First-principles data

| crystal | space group | system | method | remark | result | experiment |
|---|---|---|---|---|---|---|
| Ir₃Fe₄(111̄) | C2/m, no. 12 | - | r2SCAN | - | surface energy γ 2.39 J/m2 | - |
| Mg₂TeSe | R3m, no. 160 | - | HSE06+D3 | - | theoretical direct gap Eg^dir 2.75 eV; crystallographic density Dx 3.73 g cm⁻³; decomposition energy ΔEd (compound minus competing phases) 104 meV per atom | - |
| Al₁₆Ru₇Zr₆ | Fm3̄m, no. 225 | - | r2SCAN+rVV10 | - | bulk elastic modulus 160 GPa | - |
| Ru2FeSn | Fm-3m | - | r2SCAN+rVV10 | - | mean atomic volume 14.6 Å³ per atom | volume = 14.91 Å³/atom (diffraction) |
| rock-salt indium(II) selenide(211) | Fm3̄m, no. 225 | - | RPBE | - | surface energy γ 0.04 J/m2 | - |
| Li2Sn2Se3 | P21/c | - | HSE06 | - | theoretical E_gap 1.06 eV | - |
| AlTi₄CO₂ | P6₃/mmc, no. 194 | - | r2SCAN | - | mean atomic volume 11.5 Å³ per atom | - |
| SnCrSe₃ | R3̄, no. 148 | - | r2SCAN+rVV10 | - | bulk elastic modulus 39 GPa | - |
| CaZr(BO₃)₂ (calcium zirconium borate) | R3̄, no. 148 | neutral V_Ca, Ca-rich | r2SCAN | - | formation energy E_f 11.66 eV | - |
| MnHfSb₂ | P3̄m1, no. 164 | - | r2SCAN | - | net magnetization 1.07 μB/atom | - |
| celestine (strontium sulphate) | - | - | a learned potential, on slabs that it relaxed and DFT didn't | - | ⟨γ⟩_Wulff (MLIP-relaxed slabs, not DFT-relaxed) 0.56 J/m2; area fraction of the dominant facet family in the Wulff shape (MLIP-relaxed slabs, no DFT relaxation) 45 %; flatness of the equilibrium crystal shape from slabs relaxed with a machine-learning potential rather than DFT 1.11; elongation of the Wulff construction from slabs optimized with a machine learning interatomic potential but not with DFT 1.07; sphericity Ψ of the Wulff construction from slabs optimized with a machine-learned interatomic potential and not with DFT 0.891 | - |
| NbAg₃Te₂Se₂ | Cmm2, no. 35 | - | DD-RSH-CAM with spin-orbit coupling | - | theoretical DD-RSH-CAM minimum direct gap minus fundamental gap 0.58 eV | - |
| ZnSrOTe(101̄0) | P6₃mc, no. 186 | - | HSE06, as a correction to r2SCAN+rVV10 | - | ionisation energy calculated with HSE06 4.94 eV; HSE06 electron affinity of the most stable surface 1.88 eV | - |
| SnCu₂₃O₂₄ | P1̄, no. 2 | - | r2SCAN+U | - | largest local moment 0.64 Bohr magnetons; saturation magnetization 0.00 T; min(E_non-FM) − EFM -41 meV per magnetic atom | - |
| Hf₄C₂N(311̄) | C2/m, no. 12 | - | r2SCAN | - | surface energy γ 2.25 J/m2 | - |
| monoclinic strontium monoaluminate(001) | - | - | r2SCAN+rVV10 | from the mean of two faces 1.4 eV apart; about 0.6 eV more on a face of like energy | E_vac − E_CBM (semilocal DFT) 1.68 eV; semilocal ionization energy 6.58 eV | - |
| La₂O₄ | C2/m, no. 12 | Na_La | r2SCAN, against HSE06's band edges | - | depth of the deepest CTL from the closest band edge 1.67 eV; defect luminescence band maximum 2.43 eV; classical capture barrier 1.25 eV | - |
| SnLa₂Se₅(100) | Pbam, no. 55 | - | r2SCAN+rVV10 | - | surface energy γ 0.54 J/m2 | - |
| GaZn₂Nb(112) | P4/mmm, no. 123 | - | r2SCAN+rVV10 | - | vacuum work function 4.31 eV | - |
| GaPtGe(111) | F4̄3m, no. 216 | - | RPBE | on the Ga side of (111) | Ea(O₂(g) dissociative adsorption, RPBE) 0.00 eV | - |
| Ti₄CaN₆ | C2/m, no. 12 | - | r2SCAN | - | shear elastic modulus 105 GPa; Young's modulus of elasticity 262 GPa | - |
| Ir₂Mg₄B₃(100) | C2/m, no. 12 | - | r2SCAN | - | surface energy γ 1.32 J/m2 | - |
| HgAg₂GeTeSe₃ | P1, no. 1 | - | a fit to the RPA's screening (on r2SCAN's bands) | - | range-separation parameter 1.18 Å⁻¹ | - |
| Sc2InSe | P63/mmc | - | r2SCAN+rVV10 | - | A({0001})/A_total from the Wulff construction 3.4 % | - |
| Sn₄ZnRu₅ | P4/mmm, no. 123 | - | r2SCAN | - | mean atomic volume 15.8 Å³ per atom | - |
| RuCr₈ | I4/mmm, no. 139 | - | PBEsol | - | shear elastic modulus 125 GPa; Young's modulus of elasticity 322 GPa | - |
| SnO | Pmn21 | Li on Sn's site | the study of a defect in DD-RSH-CAM (with r2SCAN+rVV10's lattice and size correction) | - | DD-RSH-CAM donor transition level below the conduction band minimum 2.12 eV; defect acceptor level above the VBM (DD-RSH-CAM) 0.33 eV; distance of the deepest charge transition level from the closer band edge, calculated with DD-RSH-CAM 0.33 eV | - |
| BeZn₃Te₄(211) | P4̄3m, no. 215 | - | r2SCAN | - | surface energy γ 0.50 J/m2 | - |
| paramontroseite vanadium(IV) oxide | - | - | r2SCAN | - | mean atomic volume 10.6 Å³ per atom | volume = 11.21 Å³/atom (diffraction) |
| Nb₂Zr₃Ge₃ | P6₃/mcm, no. 193 | - | r2SCAN+rVV10 | - | bulk elastic modulus 151 GPa | - |
| Zn₃(AsO₄)₂ (zinc orthoarsenate) | P2₁/c, no. 14 | - | an optimally tuned hybrid (PBE-based) | - | tuned short-range exact-exchange mixing parameter 29.4 %; WF spread Ω for the orbital used to tune the hybrid 0.93 Å² | - |
| Cu₂Sc₅(111̄) | C2/c, no. 15 | - | r2SCAN | - | vacuum work function 3.03 eV | - |